Q: What does r²SCAN+rVV10 shifted to the HSE06 gap give for monoclinic Tl3K2RbCl6 [C2/m]?
A: The direct absorption edge (α = 1 μm⁻¹) is 4.76 eV, the calculated E_onset − E_g is 0.16 eV, the direct absorption edge (α = 10 μm⁻¹) is 5.26 eV, the direct-transition absorption coefficient α(589 nm) is 0.00 per μm and the limiting efficiency of a 0.5-micrometre-thick solar cell based on the direct absorption spectrum is 0.0 %.

Q: What does r²SCAN+rVV10 give for C16H28N6O16U2 [P-1]?
A: The N 2p PDOS per atom integrated over occupied states is 3.0, the centre of gravity of the occupied N 2p states with respect to the top of the valence band is -6.18 eV, the H 1s PDOS per atom integrated over occupied states is 0.7, the centre of gravity of the occupied H 1s states with respect to the top of the valence band is -5.36 eV, the U 6d PDOS per atom integrated over occupied states is 1.7 and the centre of gravity of the occupied U 6d states with respect to the top of the valence band is -4.05 eV.

Task: estimate the r²SCAN+rVV10 result for triclinic C26H18F8N4O8 [P-1].
Answer: formation energy relative to the convex hull 287 meV atom⁻¹, E_coh 5.09 eV atom⁻¹ and density 1.85 g cm⁻³

Task: estimate the r²SCAN+U result for monoclinic Ra2NiO6H6 [P21/c].
Answer: formation energy relative to the convex hull 0.0 meV atom⁻¹, density 6.24 g cm⁻³ and formation enthalpy with spin-orbit coupling -1.682 eV atom⁻¹

Task: estimate the r²SCAN+U result for monoclinic CrMgF5 [C2/c].
Answer: calculated minimum direct band gap 3.07 eV

Task: estimate the r²SCAN result for hexagonal yttrium hexacyanocobaltate [P63/mmc].
Answer: basal-plane hole effective mass 9.5 mₑ and hole effective mass along [001] 2.2 mₑ

Task: estimate the r²SCAN result for monoclinic AgSi2BO6 [C2/c].
Answer: EFG tensor eigenvalue V_zz for Ag -14.7 ×10²¹ V/m², electric field gradient asymmetry η at the silver nucleus 0.75, EFG tensor eigenvalue V_zz for Si -1.50 ×10²¹ V/m², electric field gradient asymmetry η at the silicon nucleus 0.21, EFG tensor eigenvalue V_zz for B 0.35 ×10²¹ V/m² and electric field gradient asymmetry η at the boron nucleus 0.78

Q: What does r²SCAN give for cubic SnRuNiMg [F-43m]?
A: The Fermi-level DOS projected onto Ni 3d orbitals (per eV per Ni atom) is 0.61, the Fermi-level DOS projected onto Ru 4d orbitals (per eV per Ru atom) is 0.78, the Fermi-level DOS projected onto Sn 5s orbitals (per eV per Sn atom) is 0.020 and the Fermi-level DOS projected onto Sn 5p orbitals (per eV per Sn atom) is 0.27.

Task: estimate the r²SCAN result for rhombohedral Zn12Cu5Zr2 [R-3m].
Answer: L* 78, CIELAB red-green coordinate a* 1, b* value 12 and CIELAB chroma C* 12

Q: What does r²SCAN+rVV10 give for triclinic C20H18N2O2S2 [P-1]?
A: The volume is 9.3 Å3/atom.
When it is measured, the volume is 9.63 Å³/atom (100 K, diffraction).

Task: estimate the HSE result for C22H30N12O8Zn [P-1].
Answer: calculated minimum direct band gap 4.45 eV and calculated E_g (with SOC) 4.45 eV

Task: estimate the r²SCAN result for cubic InCoFeTi [F-43m].
Answer: compression modulus 133 GPa